Calculated properties

Zn2CdHgS3Se (space group Pm), +2.4% biaxial strain in the (001) plane by r2SCAN (remark: without LO-TO splitting) -> highest zone-center phonon 301 cm⁻¹
wurtzite MnO by HISS (remark: not the ground state; without LO-TO splitting) -> highest zone-center phonon 488 cm⁻¹; vs experimental value: MnO (rhombohedrally distorted rock salt, type-II antiferromagnetic, Fm-3m): highest zone-centre phonon = 293.6 cm⁻¹ (single crystal, 4.3 K, inelastic neutron scattering)
Hg4S3Se (space group Cm) by Stillinger-Weber (force field) (remark: without LO-TO splitting) -> highest zone-center phonon 346 cm⁻¹
RuPSe (space group P21/c), at 12 GPa by r2SCAN (remark: without LO-TO splitting) -> highest zone-center phonon 423 cm⁻¹
Sb2Te3 (space group I41md), on the lattice of In2Te3 by LDA (remark: without LO-TO splitting) -> highest zone-center phonon 145 cm⁻¹; vs experimental value: unstrained Sb2Te3 (rhombohedral): highest zone-centre phonon = 165 cm⁻¹ (A1g mode)
CCaInSr2 (space group P4/mmm) by WC (remark: without LO-TO splitting) -> highest zone-center phonon 323 cm⁻¹
In3Pd2 (space group P-3m1), uniaxial [0001] strain of +1.2% by r2SCAN (remark: doubtful: the k-mesh, or the interpolation on it, may be too coarse; without LO-TO splitting) -> highest zone-center phonon 172 cm⁻¹
Cu2LiSe4V (space group P-42m) by PBEsol (remark: without LO-TO splitting) -> highest zone-center phonon 412 cm⁻¹
MoPt2-type Pt2V (space group Immm), -1.5% (010) biaxial strain by PET-OMAD-S (machine-learned potential) (remark: without LO-TO splitting) -> highest zone-center phonon 240 cm⁻¹
BaHfSb2 (space group R-3m) by HSE06 (remark: without LO-TO splitting) -> highest zone-center phonon 146 cm⁻¹
stannite Cu2GeS4Zn (space group I-42m) by r2SCAN (remark: without LO-TO splitting) -> highest zone-center phonon 372 cm⁻¹
BaGe2 (space group P-3m1) by HSE12s (remark: without LO-TO splitting) -> highest zone-center phonon 223 cm⁻¹
PbLa2SnO6 (space group R3) by PBEsol (remark: without LO-TO splitting) -> highest zone-center phonon 554 cm⁻¹
CdMgO2 (space group P6_3/mmc) by PBEsol+U (remark: without LO-TO splitting) -> highest zone-center phonon 813 cm⁻¹
Cd2Ir (space group Fm-3m), at the lattice parameters of IrIn2 by N12 (remark: without LO-TO splitting) -> highest zone-center phonon 145 cm⁻¹
Bi3S3O2 (space group I4/mmm), +2.4% biaxial strain in the (001) plane, other dimensions held by HSE06+D3(BJ) (remark: without LO-TO splitting) -> highest zone-center phonon 544 cm⁻¹
GaNiPdSc (space group F-43m) by r2SCAN (remark: without LO-TO splitting) -> highest zone-center phonon 256 cm⁻¹
AuSc2Si2Zn (space group P-6m2) by HSE06 (remark: doubtful: it relaxed to a cell whose proportions differ from the given one's by over 8%; without LO-TO splitting) -> highest zone-center phonon 371 cm⁻¹
SSeTe2Zn4 (space group Cm) by PBEsol (remark: without LO-TO splitting) -> highest zone-center phonon 299 cm⁻¹
ZnGa4P4S (space group R3m) by MACE-MPA-0 (machine-learned potential) (remark: without LO-TO splitting) -> highest zone-center phonon 356 cm⁻¹
HfSe2Te2Zr (space group C2/m), -0.8% (100) biaxial strain by rVV10 (remark: without LO-TO splitting) -> highest zone-center phonon 217 cm⁻¹
SrPb5Se6 (space group C2/m), at 1.5 GPa by PET-OMAD-S (machine-learned potential) (remark: without LO-TO splitting) -> highest zone-center phonon 149 cm⁻¹
Ag3As6C6Co (space group P-31m) by LDA (remark: doubtful: it relaxed to a cell whose proportions differ from the given one's by over 8%; without LO-TO splitting) -> highest zone-center phonon 1116 cm⁻¹
WC-type NbN (space group P-6m2), at 7.5 GPa by PBEsol (remark: without LO-TO splitting) -> highest zone-center phonon 574 cm⁻¹